Simulation summary

Q: What does r2SCAN give for Zn2OF2 [Ibam]?
A: The mean atoms-in-molecules (AIM) charge on Zn is 1.41 e, the mean atoms-in-molecules (AIM) charge on O is -1.26 e and the mean atoms-in-molecules (AIM) charge on F is -0.78 e.

Q: What does r2SCAN give for CsTaCl2F4 [P42/mcm]?
A: The EFG V_zz (F) is 3.86 ×10²¹ V/m² and the asymmetry parameter of the electric field gradient at F is 0.44.

Task: estimate the r2SCAN result for abhurite (Sn21O6(OH)14Cl16).
Answer: V/N 18.3 Å3/atom
Experiment gives it a volume of 17.97 Å³/atom (diffraction).

Q: What does r2SCAN give for Fe2PdPt [Cmmm]?
A: The reflectivity for light of wavelength 450 nm is 57 %, the reflectivity for light of wavelength 550 nm is 61 %, the reflectivity for light of wavelength 633 nm is 61 % and the reflectivity for light of wavelength 650 nm is 61 %.

Task: estimate the r2SCAN result for Ca19Ag8N7 [Fm-3m].
Answer: unscreened free-carrier plasma energy ħω_p 2.06 eV, lowest plasmon energy 10.49 eV, quasi-static Q_LSPR (−ε_1/ε_2) at 633 nm 0.19, α_s (opaque sample) 57 %, visible light transmission (VLT) through a 10 nm film 44 % and average interband ε₂ between 800 and 2500 nm 9.1

Task: estimate the r2SCAN result for Mg3WN3 [Cmcm].
Answer: shear modulus G 95.6 GPa, modulus of elasticity 236 GPa, Poisson's coefficient ν 0.23, ρ 6.17 g/cm^3, hydrostatic bulk modulus 143 GPa and A_U 0.54

Task: estimate the r2SCAN result for CrPd4Cu [P4/mmm] (remark: metallic, and in good metals electrons carry most of the heat).
Answer: B/G 2.66, longitudinal wave speed c_L 4.91 km/s, S-wave velocity V_S 2.46 km/s, Debye sound velocity v_D 2.76 km/s, T_Debye 339 K and minimum phonon thermal conductivity 0.93 W/(m·K)

Task: estimate the r2SCAN result for SrYMgIn [P4mm].
Answer: reflectivity for light of wavelength 450 nm 54 %, reflectivity for light of wavelength 550 nm 55 %, reflectivity for light of wavelength 633 nm 58 % and reflectivity for light of wavelength 650 nm 58 %

Q: What does r2SCAN give for CaZn4Sn3 [P4/mmm]?
A: The Zn–Sn nearest-neighbor distance is 2.70 Å and the Ca–Zn nearest-neighbor distance is 3.57 Å.

Task: estimate the r2SCAN result for Cu5AlSi [Cmcm].
Answer: PDOS(E_F) of copper 3d orbitals per eV per atom of Cu 0.077, PDOS(E_F) of aluminum 3p orbitals per eV per atom of Al 0.43 and PDOS(E_F) of silicon 3p orbitals per eV per atom of Si 0.26

Q: What does r2SCAN give for La3Mg [C2/m]?
A: The formation energy per atom is -0.03 eV atom⁻¹.

Q: What does r2SCAN give for Mg5Rh4Au [P4/mmm]?
A: The occupation n_4d per Rh atom is 8.9, the occupied Rh 4d band center relative to the Fermi level is -1.78 eV, the occupation n_5d per Au atom is 9.8 and the occupied Au 5d band center relative to the Fermi level is -5.13 eV.

Task: estimate the r2SCAN result for MgRhGa [P-6m2].
Answer: reflectivity for light of wavelength 450 nm 56 %, reflectivity for light of wavelength 550 nm 57 %, reflectivity for light of wavelength 633 nm 57 % and reflectivity for light of wavelength 650 nm 57 %

Q: What does r2SCAN give for ErRh2Si2 [I4/mmm]?
A: The density of states at the Fermi energy is 0.42 per eV per atom.

Q: What does r2SCAN+rVV10 give for C5H4BrNO3 [Pna2_1]?
A: The magnitude of the Br quadrupole coupling constant is 571 MHz and the max. NQR freq. (Br) is 286 MHz.

Q: What does r2SCAN+rVV10 give for CsTl2Br2Cl [I4/mmm]?
A: The EFG V_zz (Cs) is 3.91 ×10²¹ V/m², the asymmetry parameter of the electric field gradient at Cs is 0.00, the magnitude of the Cs quadrupole coupling constant is 0.325 MHz, the max. NQR freq. (Cs) is 0.070 MHz, the EFG V_zz (Tl) is -2.18 ×10²¹ V/m² and the asymmetry parameter of the electric field gradient at Tl is 0.00.